Calculated properties

compound, experiment, functional, Poisson's ratio (Voigt–Reuss–Hill average), empirical-model Hv [GPa], longitudinal acoustic velocity (polycrystalline average) [km s⁻¹], transverse sound velocity vt of the polycrystalline aggregate [km s⁻¹], ΘD (elastic) [K]
diamond cubic silicon, "Poisson's ratio = 0.223 (isotropic average of measured elastic constants), Knoop hardness = 1150 kgf/mm² (cubic, 298 K), longitudinal speed of sound = 8433 m/s (diamond structure), transverse speed of sound = 5.33 km/s, Debye temperature = 647 K (calorimetric, low-temperature limit, T to 0 K)", DFT (LDA), 0.223, 9.942, 8.798, 5.256, 642.7